Simulation summary

crystal, space group, system, functional, volume [Å3/atom], experiment
As2Ga2Se3Te3, No. 10, -1% [010] uniaxial strain, DFT-PBEsol, 24.1, -
Mg6O8Sn, No. 225, ε_biax = -1.5% in the (001) plane, DFT-r2SCAN, 10.1, -
YOBr, R-3m, -, HSE06+D3, 21.1, -
AsCsNa2O4, No. 121, -, DFT-HSE06, 17.0, -
Tl2PdO2, Immm, -, MACE-MPA-0 (machine-learned potential), 18.0, -
As2CrZr6, No. 189, 5 GPa, MS-PBEl, 18.8, -
AlBr6Mg, No. 225, -, MACE-MPA-0 (machine-learned potential), 34.5, -
AgAu4Ga, No. 65, -, DFT-PBEsol, 16.8, -
Lu2Pd3ZnSi4, P-4m2, -, DFT-r2SCAN, 16.5, -
Nb2Rh, No. 69, -, PET-OMat-S (machine-learned potential), 16.8, -
Nb5Si3, I4/mcm, +3% uniaxial strain along [100], PET-OMAD-S (machine-learned potential), 16.1, unstrained Nb5Si3 (I4/mcm): volume = 15.91 Å³/atom (diffraction)
NTa3Zn, No. 63, -, HISS, 14.0, -
Mo2Ru3, No. 156, 8 GPa, DFT-r2SCAN, 14.1, -
SrAg2Pt, Cmcm, -, DFT-r2SCAN, 22.1, -
Nb2PtTa3, No. 65, -, SevenNet-l3i5 (machine-learned potential), 17.9, -
As2CMn6, No. 162, 10 GPa, DFT-PBEsol, 11.2, -
LiYTi2O6, R3, +1% uniaxial strain along [11-20], DFT-r2SCAN, 11.0, -
CaAg6Ge2, P4/mmm, +2% biaxial strain in the (001) plane, HSE12s, 19.9, -
Cd5Se3Te2, No. 166, -, DFT-r2SCAN, 25.1, -
PtZn, No. 59, -, SCAN+rVV10, 14.0, PtZn (P4/mmm): volume = 14.40 Å³/atom (diffraction)
antiperovskite Sc3InN, Pm-3m, -, DFT-HSE06, 17.6, volume = 17.60 Å³/atom (diffraction)
C4H9N7, No. 11, 2 GPa, r2SCAN+D3(BJ), 8.0, "C4H9N7 (P21/m) at ambient pressure: volume = 9.42 Å³/atom (273 K, diffraction)"
Co2Fe3MnNi4, No. 25, -, PET-OMat-S (machine-learned potential), 11.0, -
TaNbW2, Fm-3m, -, vdW-DF2, 18.0, -